Simulation summary

hexagonal LaRu3Si2 [P6/mmm] by GGA-PBEsol → volume 16.3 Å³/atom [experiment: LaRu3Si2 (P63/m): volume = 16.55 Å³/atom (diffraction)]
tetragonal BaSrIrO4 [I4mm] by DFT-LDA (remark: doubtful: it includes the strain energy of another functional's geometry) → formation energy -2.30 eV/atom